First-principles data

We ran rev-vdW-DF2 on Pb2Bi2Se5 (space group P-3m1) (+2% biaxial strain in the (0001) plane) and found that its volume is 29.6 Å³/atom.
When Ga3In5Se5S3 (space group #6) (under biaxial strain of +2% in the (001) plane) is calculated with PBE+D3, the volume is 28.0 Å³/atom.
When fcc titanium is calculated with PBE, the volume is 17.4 Å³/atom. As measured, Ti (P63/mmc) has a volume of 17.66 Å³/atom (diffraction).
When cesium chloride (space group #194) is calculated with SevenNet-l3i5 (machine-learned potential), the volume is 55.4 Å³/atom. Experiment gives CsCl (Pm-3m) a volume of 34.84 Å³/atom (diffraction).
When HgPbTe2 (space group #166) is calculated with PET-MAD-S 1.6 (machine-learned potential), the volume is 31.7 Å³/atom.
When In2AlN3 (space group P-3m1) (at 4 GPa) is calculated with revPBE+D3(BJ), the volume is 10.9 Å³/atom.
When Ga3InO6 (space group #8) (under biaxial strain of +2% in the (010) plane) is calculated with SevenNet-l3i5 (machine-learned potential), the volume is 12.2 Å³/atom.
When L11 PtCu (space group #166) is calculated with PBEsol, the volume is 13.4 Å³/atom.
We ran r2SCAN on niobium pentoxide (space group #139) and found that its volume is 18.8 Å³/atom. Experiment gives Nb2O5 (C2/c) a volume of 11.91 Å³/atom (diffraction).
We ran LDA on rock-salt germanium selenide (space group #225) and found that its volume is 20.9 Å³/atom. Measurements on GeSe (Pnma) find a volume of 22.91 Å³/atom (diffraction).
When AgLaO3 (space group #221) (under an applied pressure of 15 GPa) is calculated with rSCAN, the volume is 12.4 Å³/atom.
When Pd2Cu (space group Cmcm) (at 8 GPa) is calculated with PBE, the volume is 13.7 Å³/atom.
When Ge7SSe3Te3 (space group #8) is calculated with PET-OMat-S (machine-learned potential), the volume is 25.5 Å³/atom.
When Ge3Sc2Se3Te3 (space group #12) (under an applied pressure of 1 GPa) is calculated with MACE-MPA-0 (machine-learned potential), the volume is 25.6 Å³/atom.
When SnSi3C4 (space group #215) (uniaxial [111] strain of +1.6%) is calculated with LDA, the volume is 11.5 Å³/atom.
When tiemannite (mercury selenide) (under an applied pressure of 2 GPa) is calculated with Stillinger-Weber (force field), the volume is 27.1 Å³/atom. Experimentally, HgSe (F-43m) at ambient pressure has a volume of 27.98 Å³/atom (diffraction).